{"formula": "CaPdP2O7", "sg": "Imma", "xc": "HSE06", "calculated band-gap energy [eV]": 2.37}
{"formula": "Tl3Ce2YS6", "sg": "C2/m", "xc": "HSE06", "calculated band-gap energy [eV]": 2.39}
{"formula": "Sr(SH)2·2H2O", "sg": "C2/m", "xc": "HSE06", "calculated band-gap energy [eV]": 4.97}
{"formula": "TlYCu2F8", "sg": "I422", "xc": "HSE06", "calculated band-gap energy [eV]": 3.87}
{"formula": "CaNi5Ga7", "sg": "Imm2", "xc": "r2SCAN", "calculated band-gap energy [eV]": 0.00}
{"formula": "A-site-ordered perovskite GdCu3Mn4O12", "xc": "HSE06", "calculated band-gap energy [eV]": 0.00}
{"formula": "beta-bismuth tantalate", "xc": "GW (G0W0 from r2SCAN)", "calculated band-gap energy [eV]": 4.50, "measured": "band gap 2.77 eV (powder, UV-visible diffuse reflectance)"}
{"formula": "Li2YInS4", "sg": "P2/m", "xc": "r2SCAN", "calculated band-gap energy [eV]": 1.77}
{"formula": "Ca3Pt5Zn6", "sg": "Pmmn", "xc": "r2SCAN", "calculated band-gap energy [eV]": 0.00}
{"formula": "Hf2TeS6", "sg": "C2/m", "xc": "HSE06", "calculated band-gap energy [eV]": 1.75}
{"formula": "Mg3Ni2In7", "sg": "Cmmm", "xc": "r2SCAN", "calculated band-gap energy [eV]": 0.00}
{"formula": "BaSn2S5", "sg": "Pccn", "xc": "HSE06", "calculated band-gap energy [eV]": 2.50, "measured": "BaSn2S5 (orthorhombic): band gap 2.35 eV (single crystal, approximate value)"}
{"formula": "DyCo12B6", "sg": "R-3m", "xc": "r2SCAN", "remark": "4f levels left out", "calculated band-gap energy [eV]": 0.00}
{"formula": "Ti6Mn5In", "sg": "Immm", "xc": "r2SCAN", "calculated band-gap energy [eV]": 0.00}
{"formula": "NiSe5", "sg": "Cmmm", "xc": "HSE06", "calculated band-gap energy [eV]": 0.00}
{"formula": "TlIBr2", "sg": "R-3m", "xc": "HSE06", "calculated band-gap energy [eV]": 2.27}
{"formula": "YAg2F6", "sg": "Immm", "xc": "HSE06", "calculated band-gap energy [eV]": 0.00}
{"formula": "V3WFe2", "sg": "P4/mmm", "xc": "r2SCAN", "calculated band-gap energy [eV]": 0.00}
{"formula": "Ca2In3Si2", "sg": "C2/m", "xc": "r2SCAN", "calculated band-gap energy [eV]": 0.00}
{"formula": "C6H18Cl2N6Pt", "sg": "P21/c", "xc": "HSE06", "calculated band-gap energy [eV]": 4.28}
{"formula": "AuTeCl7", "sg": "P-1", "xc": "r2SCAN+rVV10", "calculated band-gap energy [eV]": 1.65}
{"formula": "Y4Au3Sn", "sg": "Pmm2", "xc": "r2SCAN", "calculated band-gap energy [eV]": 0.00}
{"formula": "BaAs2O6", "sg": "P63/mcm", "xc": "HSE06", "calculated band-gap energy [eV]": 5.43}
{"formula": "TlV2Br6", "sg": "C2/m", "xc": "HSE06", "calculated band-gap energy [eV]": 0.91}